Computed values

## HfMoC (space group P3m1, #156)
PBE results
heat of formation: -0.45 eV per atom

## Ta3W2C5 (space group Immm)
PBE results
bulk modulus: 340 GPa

## InAlS₃ (space group P6₃/mmc, #194)
HSE03 results
theoretical maximum gap around the Fermi energy: 2.182 eV
theoretical HOMO-LUMO energy gap ΔE_HL: 2.182 eV

## CrMo₃FeCoB₄ (space group Pm, #6)
SevenNet-l3i5 (machine-learned potential) results
heat of formation: -0.41 eV per atom

## monoclinic sodium carbonate, B substituting for C, dopant: B, 12.5%
revTPSS results
theoretical maximum gap around the Fermi energy: 4.098 eV
theoretical HOMO-LUMO energy gap ΔE_HL: 0.146 eV

## Ge5Si (space group Cm), In substituting for Ge (next to 2 Ge and 2 Si), under +1% of biaxial strain in the (001) plane, 1 in 25
PBEsol results
remark: doubtful
energy of substitution: 0.60 eV

## fcc ruthenium
PBEsol results
electronic DOS in a window of about ±0.2 eV centered on the Fermi energy: 1.092 states/eV per atom
average Fermi velocity: 6.756 10⁵ m/s

## GeIn₂Te₄, 2D sheet
WC results
vacuum work function: 5.15 eV

## V2MnCo (space group P4/mmm)
MACE-MPA-0 (machine-learned potential) results
bulk modulus: 198 GPa

## TaNb₃As₂P₂ (space group Cm, #8), S substituting for P (next to 6 Nb), dopant: S, 25%
r2SCAN+rVV10 results
electronic DOS in a window of about ±0.4 eV centered on the Fermi energy: 0.265 states/eV per atom

## YSc₄N₅ (space group R3̄m, #166), neutral N vacancy defect (site 3 of 3), 30-atom simulation cell, with respect to the elemental phases
vdW-DF2 results
remark: doubtful: it includes the strain energy of another functional's geometry
defect formation energy: 4.06 eV

## YScNb₂O₈ (space group P2, #3)
PBE results
hole conductivity effective mass (directional harmonic mean): 2.170 m_0

## double perovskite barium magnesium tungstate (space group Fm3̄m, #225)
PET-MAD-S 1.6 (machine-learned potential) results
bulk modulus: 128 GPa
lab value: bulk modulus 137 GPa (powder, high-pressure equation of state)

## TaNb₂MoAl₁₂ (space group Pmmm, #47), neutral Al vacancy defect (site 3 of 6), 32-atom supercell
r²SCAN results
average outward relaxation of the first-neighbor shell around the defect: -0.051 Å
maximum change in position of a host atom: 0.145 Å

## VF3 (space group R-3c)
PBEsol results
heat of formation: -2.87 eV per atom
lab value: formation enthalpy -1297 kJ/mol (298.15 K)

## ordered Ge₁.₅Si₁.₅N₄ (space group P6̄, #174), Al substituting for Ge, dopant: Al, 16.7%
PBEsol0 results
theoretical HOMO-LUMO energy gap ΔE_HL: 0.000 eV

## BiSbTe3, neutral Te-on-Bi antisite in a sheet, 20-atom cell
PW91 results
remark: doubtful
vacuum work function: 4.68 eV

## Sr₃CrN₃(0001) surface (space group P6₃/m, #176), d_slab = 5.3 Å
PBE results
remark: doubtful
surface formation energy: 0.58 J m-2

## ZrTi₂O (space group Cmmm, #65), neutral Ti vacancy defect, 32-atom supercell
PBE results
maximum change in position of a host atom: 0.080 Å

## ordered MoS₁.₅Se₀.₅ (space group P3m1, #156), Cl substituting for S (site 1 of 3), 1 out of 12
r²SCAN results
remark: doubtful: it includes the strain energy of another functional's geometry
energy of substitution: 1.14 eV

## Sr2TiNbO6 (space group I4/m)
PBEsol results
atomic volume: 12.3 Å³/atom

## Cs₂PtH₆ (space group Fm3̄m, #225), Sb substituting for Pt, 1 out of 4
r²SCAN results
net spin magnetisation per cell: 1 μ_B
max. atomic spin moment m_s: 0.173 μ_B

## Ta₃CN₂ (space group P6̄m2, #187)
PBE results
lattice parameter along the a axis: 2.987 Å
length of lattice vector c: 8.659 Å

## InGaAlAs₃(100) surface (space group Imm2, #44), d_slab = 8.2 Å
r²SCAN results
electron affinity (EA): 4.01 eV